Calculated properties

crystal; space group; case; method; remark; result; measured
TiZr₂S₅Se; Cm, No. 8; biaxially strained by -2.25% in the (001) plane, cell otherwise fixed; PBE0; -; calculated band gap E_g 1.6 eV; -
Co-Au-Pd-Sn compound CoAuPd₄Sn₆; P-3m1, No. 164; -; MACE-MPA-0 (machine-learned potential); -; "arithmetic mean of the Voigt and Reuss shear moduli 26.53 GPa; Young's modulus E in the Hill approximation 72.45 GPa; elastic modulus C11 112.0 GPa; elastic modulus C12 84.54 GPa; elastic modulus C13 68.24 GPa; elastic modulus C33 143.2 GPa"; -
Ga2Si2Se7; C2/m; -; SCAN; doubtful: the gap is so narrow that the bands may be inverted; CBM effective mass 0.51 m0; -
La₈Pd₂Se₂S₃O; C2/m, No. 12; under an applied pressure of 1.5 GPa; PBEsol; -; electronic density of states near the Fermi level (within about 0.4 eV) 0.578 states/eV per atom; -
Mn-Fe-Co compound Mn₂FeCo; Imm2, No. 44; -; LDA; -; volume 10 A^3/atom; -
Pd-Ni-Au-In compound Pd₄NiAuIn₆; I4/mmm, No. 139; -; r2SCAN; -; "mass density 10.83 g/cm^3; mean nearest-neighbour (NN) spacing 2.791 Å; unit cell dimension a 4.651 Å; c-axis length 19.42 Å; ⟨d⟩ from the Au site to its 8 NNs 2.836 Å"; -
Au-Cu-Sn compound Au₂CuSn₄; C2/m, No. 12; (010) plane strained biaxially by +4.5%; r2SCAN; -; "electronic density of states near the Fermi level (within about 0.2 eV) 0.367 states/eV per atom; average in-plane stress (σ_xx + σ_yy)/2 (tensile > 0) 3.475 GPa"; -
C₈H₆CrS₄; P-1, No. 2; -; r2SCAN; -; CBM effective mass 1.79 m0; -
ScPd3B; Pm-3m; -; r2SCAN; -; "electronic density of states near the Fermi level (within about 0.2 eV) 0.675 states/eV per atom; arithmetic mean of the Voigt and Reuss shear moduli 22.42 GPa; Young's modulus E in the Hill approximation 64.38 GPa; elastic modulus C11 269.3 GPa; elastic modulus C12 115.6 GPa; elastic modulus C44 6.48 GPa"; -
Ag₃TlGa₂Te₆ (silver thallium gallium telluride); I-4, No. 82; -; PET-OMAD-S (machine-learned potential); -; "arithmetic mean of the Voigt and Reuss shear moduli 15.43 GPa; Young's modulus E in the Hill approximation 41.52 GPa; elastic modulus C11 58.22 GPa; elastic modulus C12 38.10 GPa; elastic modulus C13 38.64 GPa; elastic modulus C33 55.10 GPa"; -
CdAt₂; R-3m, No. 166; -; rVV10; -; "hole effective mass (harmonic mean over directions) 0.725 m0; arithmetic mean of the Voigt and Reuss shear moduli 8.24 GPa; Young's modulus E in the Hill approximation 21.80 GPa; elastic modulus C11 38.56 GPa; elastic modulus C12 16.90 GPa"; -
KUF₆ (potassium uranium fluoride); R-3, No. 148; -; PBEsol; -; formation energy -3.4 eV atom⁻¹; KUF6 (C2/m): formation enthalpy = -2715 kJ/mol, or -3.517 eV/atom (298.15 K, solution calorimetry)
Ba-Ir-Al compound Ba₂IrAl; R3m, No. 160; -; PET-OMat-S (machine-learned potential); -; "elastic modulus C11 52.45 GPa; elastic modulus C12 26.20 GPa; elastic modulus C13 -1.34 GPa; elastic modulus C33 -1.53 GPa; elastic modulus C44 -0.41 GPa"; -
Ba-Pt-Cu compound BaPt₃Cu₂; P6/mmm, No. 191; -; PBEsol+SOC; -; electronic density of states near the Fermi level (within about 0.2 eV) 0.550 states/eV per atom; -
Na₂ScH₅ (sodium scandium hydride); P4/mmm, No. 123; -; SCAN; -; formation energy -0.2 eV atom⁻¹; -
zinc blende ZnS; -; -; r2SCAN; -; total energy with respect to the P63mc structure -0.57 meV per atom; -
Sn₄S₃Te; Cmmm, No. 65; under an applied pressure of 8 GPa; SG4; -; volume 23 A^3/atom; -
SrCaZnS₃ (strontium calcium zinc sulfide); Cmcm, No. 63; -; PBEsol; -; volume 22 A^3/atom; -
NaSnF₂I; P2₁/m, No. 11; -; HSE06; -; calculated band gap E_g 3.7 eV; -
Ba₃SrMg₂Si₄O₁₄; Cm, No. 8; +3% [010] uniaxial strain; r2SCAN; -; "strain energy 5.154 meV per atom; uniaxial stress (tension positive) 3.927 GPa"; -
SiIn; I-4m2, No. 119; -; r2SCAN; -; formation energy 0.5 eV atom⁻¹; -
B₂Se₃; P3₁21, No. 152; -; LDA; -; CBM effective mass 1.17 m0; -
Rh-Li compound Rh₇Li; Fm-3m, No. 225; -; PBEsol; -; formation energy 0.0 eV atom⁻¹; -
Ag₂Al₂S₃Te; C2, No. 5; -; HSE06; -; volume 23 A^3/atom; -
ZrGaNi6; P4/mmm; -; r2SCAN; -; "mass density 8.924 g/cm^3; mean nearest-neighbour (NN) spacing 2.517 Å; unit cell dimension a 5.141 Å; c-axis length 3.612 Å; ⟨d⟩ from the Ga site to its 12 NNs 2.535 Å"; -
Cd-Ag compound CdAg₃; C2/m, No. 12; -; SOGGA; -; formation energy 0.0 eV atom⁻¹; -
PtAgCuAl; Pmmm; -1.6% biaxial strain in the (001) plane; PBEsol; -; volume 14 A^3/atom; -
AsCl₃; R-3, No. 148; under an applied pressure of 2 GPa; PET-MAD-S 1.6+D3(BJ) (machine-learned potential); -; min. optical phonon freq. at Γ (imag. as negative) 53.46 cm^-1; -
La2Zn2Cu; C2/m; -; HISS; -; volume 24 A^3/atom; -
NiNO₂F₆; Cmmm, No. 65; -; r2SCAN+D3(BJ); -; "mass density 3.225 g/cm^3; mean nearest-neighbour (NN) spacing 1.572 Å; unit cell dimension a 6.279 Å; lattice parameter b 6.598 Å; c-axis length 5.436 Å; ⟨d⟩ from the Ni site to its 6 NNs 1.763 Å"; -
Sc-Co-Ni compound Sc₆CoNi; Pmmm, No. 47; -1.2% [010] uniaxial strain; PBEsol; -; magnetic moment per atom 0.1 Bohr magnetons per atom; -
W-V compound WV₄; I4/m, No. 87; -; r2SCAN; -; electronic density of states near the Fermi level (within about 0.2 eV) 1.330 states/eV per atom; -